Calculated properties

When HfPtGe (Pnma) is calculated with DFT-r2SCAN, the density is 14.71 g/cm3, the average nearest-neighbor distance is 2.590 Å, the cell parameter a is 6.631 Å, the lattice constant b is 3.964 Å, the c is 7.665 Å and the mean distance between the hafnium site and the 13 closest atoms is 3.023 Å. Experiment gives it a = 6.603, b = 3.95, c = 7.617 Å (quoted from experiment, on the paper's own axes). When C14H14N4O6 (P-1) is calculated with PET-OMat-S+D3(BJ) (machine-learned potential), the cell volume per atom is 8.8 Å³/atom. As measured, it has a volume of 9.58 Å³/atom (150 K, diffraction). When C10H6Se2 (P-1) is calculated with r2SCAN+D3(BJ) (remark: doubtful: the cell isn't fully relaxed), the calculated energy gap is 2.36 eV. When A7 P ((0001) biaxial strain, ε_∥ = -3%, ε_⊥ = 0) is calculated with HSE06+D3(BJ), the calculated energy gap is 0.00 eV. Experimentally, unstrained P (orthorhombic black phosphorus, Cmce) has a band gap of 0.28 eV (powder, diffuse reflectance infrared spectroscopy). When PbZrMg₂O₆ (No. 146) is calculated with WC, the average electron effective mass is 0.51 m_e. We ran PET-OMat-S (machine-learned potential) on Rb2SnSeTe (P21/m) and found that its G_H is 5.08 GPa, its E_Hill is 13.26 GPa, its ν_VRH is 0.305, its polycrystalline longitudinal elastic wave velocity v_l is 2.214 km s⁻¹, its isotropic aggregate V_S is 1.173 km s⁻¹ and its elastic-constant Debye temperature T_D is 110.0 K. When NiCaF₆ (No. 148) is calculated with DFT-r2SCAN (remark: doubtful), the average electron effective mass is 4.65 m_e. We ran DFT-PBEsol on Pt₂Ta (No. 71) and found that its E_form is -0.77 eV per atom. We ran DFT-PBEsol on Rb2Pt3S4 (Fmmm) (-3% biaxial strain in the (001) plane, other dimensions held) and found that its average nearest-neighbor distance is 2.577 Å, its minimum distance from Rb to its nearest neighbors is 3.434 Å and its longest Rb–neighbour distance in the first coordination sphere is 4.461 Å. We ran DFT-r2SCAN on Al₄Ga₂Sb₅P (No. 156) and found that its density is 4.426 g/cm3, its average nearest-neighbor distance is 2.588 Å, its cell parameter a is 4.263 Å, its c is 21.14 Å and its mean distance between the antimony site and the 4 closest atoms is 2.647 Å. We ran r2SCAN+rVV10 on Sc4AlInSi4 (P4/m) and found that its calculated energy gap is 0.00 eV. We ran SevenNet-l3i5 (machine-learned potential) on ordered Mg₀.₅Zn₀.₅S₀.₇₅Te₀.₂₅ (No. 160) (remark: without LO-TO splitting) and found that its ω_max(Γ) is 353 cm^-1. When ZrSi5C3Ge3 (P3m1) is calculated with DFT (LDA) (remark: doubtful), the electronic DOS in a window of about ±0.4 eV centered on the Fermi energy is 0.358 states/eV per atom. We ran rVV10 on Si2H2Cl4 (P21/c) (at 3 GPa) and found that its calculated E_g (direct) is 4.263 eV. When Cu₃Zr₅ (No. 123) (under biaxial strain of +0.5% in the (001) plane) is calculated with EAM (force field), the E_strain is 0.402 meV atom⁻¹ and the average in-plane stress (σ_xx + σ_yy)/2 (tensile > 0) is 0.671 GPa. We ran DFT-r2SCAN on V₄N (No. 221) (under biaxial strain of -1% in the (110) plane) and found that its density is 6.041 g/cm3, its average nearest-neighbor distance is 2.108 Å, its minimum distance from V to its nearest neighbors is 1.935 Å, its longest V–neighbour distance in the first coordination sphere is 2.827 Å and its strain perpendicular to the (110) plane is 2.274 %.